Calculated properties

Task: estimate the rev-vdW-DF2 result for rock salt PbSe [#225].
Answer: effective mass of electrons 0.12 m0
In the lab, it shows an electron mass of 0.3 m_e (average weighted mass).

Task: estimate the GLLB-SC result for vacancy-ordered double perovskite Cs2I6Pt (-2.4% (001) biaxial strain).
Answer: computed direct band gap 0.869 eV
In the lab, unstrained Cs2I6Pt (Fm-3m) shows an optical gap of 1.3 eV (powder, UV-vis-NIR with integrating sphere).

Q: What does PET-OMAD-S (machine-learned potential) give for rock salt SeSr?
A: The bulk modulus K is 40 GPa.
When SeSr (Fm-3m) is measured, the bulk modulus is 45 GPa (powder, high-pressure X-ray diffraction).

Q: What does LDA+SOC give for SSeSn [#187]?
A: The DOS within ~0.2 eV of EF is 0.415 states/eV per atom.